Calculated properties

Compound & Space group & Method & Remark & Result & measured \\
\hline
La2NiPd & Amm2 & r²SCAN & - & volume 24 Å³ per atom & - \\
HF with O=C(O)C(F)F as an additive (temperature 275 °C, pressure 15000 Pa) & - & B3LYP-D3(BJ) & the pressure is the additive's, beside 1,000 Pa of HF & helper's saddle energy on oxide 0.24 eV & - \\
PtCdSb & F-43m & r²SCAN & - & density 10.78 g/cm³; energy above competing phases 36 meV/atom; cohesive energy 3.51 eV/atom; states at Fermi level 0.35 per eV per atom & - \\
C15 LaRu2 & - & r²SCAN & - & computed band gap 0.0 eV & band gap = 0 eV (a metal, no gap) \\
beta-Ga2O3 & C2/m & r2SCAN+rVV10 & - & density 5.98 g/cm³; energy above competing phases -367 meV/atom; cohesive energy 5.07 eV/atom & density = 5.863 g/cm³ (β), cohesive energy = 4.94 eV per atom (heats of formation) \\
RhOF & Pmmn & HSE06 & - & computed least direct gap 2.12 eV & - \\
crystal of GaAs grown at anion share 0.35 and a temperature of 850 °C, with cadmium doping of 10^16 per cm³ & - & r2SCAN & - & log10 of the holes per cm³ 16.06; log10 of the solubility per cm³ 19.52; supersaturation -1.11 eV & - \\
Zn3In2S4 & P-4m2 & r2SCAN+rVV10 & - & computed band gap 0.4 eV & - \\